Simulation summary

Q: What does DFT (PBEsol) give for cubic BaTiO3 [Pm-3m]?
A: The K0 is 179 GPa.
Measurements on it find a bulk modulus of 200 GPa (cubic perovskite).

Task: estimate the DFT (PBE) result for B1 lead(II) sulfide (initial structure: rock salt).
Answer: K0 55 GPa
Experiment gives it a bulk modulus of 59.3 GPa (galena, single crystal, 298 K, from single-crystal elastic constants).

Task: estimate the PBEsol+D3(BJ) result for β-indium monoselenide.
Answer: K0 39 GPa
In the lab, InSe (3-layer polytype, R3m) shows a bulk modulus of 35 GPa (ultrasonic measurement).

Task: estimate the PET-OMat-S (machine-learned potential) result for hexagonal Ti3V3GeSi2 [#189].
Answer: K0 156 GPa